Simulation summary

compound, space group, case, expt., method, remark, result
stishovite (SiO2), P42/mnm, "(100) surface, 6.3 Å film", SiO2 (amorphous): electron affinity 0.9 eV (298 K), DFT (LDA), -, electron affinity 4.3 eV
Ir2RhGa6, P-3m1, "neutral Ir vacancy, 36-atom cell, from the pure elements", -, DFT-r2SCAN, -, ΔEf 1.5 eV
Ti₂Co₃Al₂, "R3m, rhombohedral", "(11-20) surface plane, 6.9 Å thick", -, DFT-r2SCAN, doubtful: two programs disagree under PBEsol, degree of spin polarisation around EF -9.06 %
Cr3Pt5, Cmmm, -, -, DFT (LDA), -, net spin moment 1.0 μB per atom
HfMoSb, I4/mmm, -, -, PET-OMat-S (machine-learned potential), -, E_form -0.3 eV/atom
InSn3, P63/mmc, "(0001) surface, 8.2 Å film", -, DFT-HSE06, doubtful: it includes the strain energy of another functional's geometry, surface energy per unit area 0.4 J/m2
HfZrTiTe₆, "P3m1, trigonal", "bismuth dopant on a hafnium site, 1 in every 4 substituted", -, PET-OMat-S (machine-learned potential), doubtful: it includes the strain energy of another functional's geometry, substitution energy E_sub 2.8 eV
ordered Hf₀.₈Zr₀.₂S₂, "P-3m1, trigonal", "tantalum dopant on a hafnium site (site 2 of 2), 1 in every 12 substituted", -, r²SCAN+D3(BJ), -, substitution energy E_sub 2.4 eV
PtNi₂CuAl₂, "P4mm, tetragonal", -, -, MACE-MPA-0 (machine-learned potential), -, E_form -0.4 eV/atom
layered LiRhO₂, "R-3m, rhombohedral", -, "a = 3.018, c = 14.2 Å (powder)", DFT-r2SCAN, -, length of lattice vector a 3.040 Å; lattice parameter c 14.09 Å
Cu8Se, I4/mmm, "(100) surface, 11.7 Å film", -, DFT-r2SCAN, -, surface energy per unit area 1.0 J/m2
cubic cesium potassium antimonide, -, "selenium dopant on an antimony site, 1 in every 8 substituted", -, SOGGA, doubtful, substitution energy E_sub -0.5 eV
PdPt₃Ge₂, "Pmc2₁, orthorhombic", -, -, DFT-r2SCAN, -, length of lattice vector a 3.732 Å; lattice parameter b 7.604 Å; lattice parameter c 6.573 Å; density 14.90 g cm⁻³; average distance from each atom to its closest neighbor 2.438 Å; average distance from Pd to its 11 nearest neighbors 2.848 Å
yttrium hexaboride, "Pm-3m, cubic", -, "a = 4.1 Å (CaB6 type, polycrystal, Y-rich phase boundary)", DFT-PBEsol, -, length of lattice vector a 4.078 Å
Y₄InSe₃, "I4/mmm, tetragonal", -, -, BEEF-vdW, -, DOS near EF (about ±0.2 eV) 0.293 states/eV per atom
WNb6, C2/m, -, -, DFT-PBEsol, -, volume per atom 17 Å³/atom
Rh2PdAl3, P4/mmm, "Au substituting for Pd, 1 in 4", -, DFT-HSE06, -, DOS near EF (about ±0.4 eV) 0.219 states/eV per atom
Pb2CdS3, Imm2, "(100) surface, 4.2 Å film", -, rev-vdW-DF2, -, electron affinity 3.6 eV
Al₆As₅Sb, "P-4m2, tetragonal", "tin dopant on an aluminum site (site 3 of 3), 1 in every 12 substituted", -, DFT-HSE06, -, theoretical largest spacing between adjacent energy levels near the Fermi level 1.228 eV; theoretical energy gap between occupied and unoccupied states 0.000 eV
VMoRu₆, "Amm2, orthorhombic", -, -, HISS, doubtful: it includes the strain energy of another functional's geometry, mixing energy relative to VRu₃ and MoRu₃ in the P63/mmc structure 17.01 meV/atom
Zr₂NbCN₂, "P-3m1, trigonal", -, -, PET-OMat-S (machine-learned potential), -, elastic stiffness constant C44 176.2 GPa; ν (Hill average) 0.248; longitudinal sound speed in the polycrystalline material 7.845 km/s; transverse elastic wave velocity in the polycrystal 4.538 km/s; elastic Debye temperature θD 654.5 K
alpha-nickel molybdate, -, "cobalt dopant on a molybdenum site (site 2 of 2), 1 in every 4 substituted", undoped NiMoO4 (C2/m): band gap 2.2 eV, DFT-HSE06, -, theoretical largest spacing between adjacent energy levels near the Fermi level 1.549 eV; theoretical energy gap between occupied and unoccupied states 1.549 eV; net μ_spin per cell 11 μB; maximum local spin moment 2.211 μB
Mg₂IrCu₃, "R-3m, rhombohedral", "neutral iridium antisite on the copper site, 24-atom host supercell, chemical potentials taken from the elemental phases", -, DFT-PBEsol, -, ΔEf 0.2 eV
chromium disulfide, "R3m, rhombohedral", "2D sheet, 1L nanosheet", -, r²SCAN+D3(BJ), -, electron effective mass 0.83 m_0
Ru₉Ir₇, "P3m1, trigonal", "silver dopant on a ruthenium site (site 1 of 9), 11.1% Ag doping", -, DFT-r2SCAN, -, length of lattice vector a 2.721 Å; lattice parameter c 35.06 Å; mean distance between the dopant and its 12 nearest neighbours 2.807 Å; lattice volume change on a per-atom basis 1.698 %
ScRu6P4, P-6m2, "neutral Ru vacancy (4-fold site), 33-atom cell", -, rMS-RPBEl, -, DOS near EF (about ±0.4 eV) 0.480 states/eV per atom
CoPt, P4/nmm, "(110) surface, 7.6 Å film", "bulk CoPt (P4/mmm): band gap 0 eV (metallic, no gap)", HSE12s, -, theoretical bandgap 0.0 eV
weissbergite (thallium antimony sulfide), -, "(100) surface plane, 8.6 Å thick", -, sX-LDA, doubtful: it includes the strain energy of another functional's geometry, surface energy per unit area 0.3 J/m2
Ta₃In, -, "thin film exposing the (110) face, around 7 angstroms thick, outermost indium swapped out for magnesium", -, DFT-PBEsol, -, electron work function 4.7 eV
Zn₇Al, "Fm-3m, cubic", "neutral aluminum antisite on the zinc site (next to 2 Al and 10 Zn), calculated in a cell of 32 atoms", -, r²SCAN+D3(BJ), -, DOS near EF (about ±0.4 eV) 0.299 states/eV per atom
Cs₂TeCl₄I₂, "I4/m, tetragonal", "neutral chlorine antisite on the iodine site, calculated in a cell of 36 atoms", -, DFT-HSE06, -, theoretical largest spacing between adjacent energy levels near the Fermi level 2.383 eV; theoretical energy gap between occupied and unoccupied states 2.383 eV
Si7C2Ge5, C2, "neutral C vacancy, 56-atom cell, from the pure elements", -, vdW-DF2, doubtful: it includes the strain energy of another functional's geometry, ΔEf 1.9 eV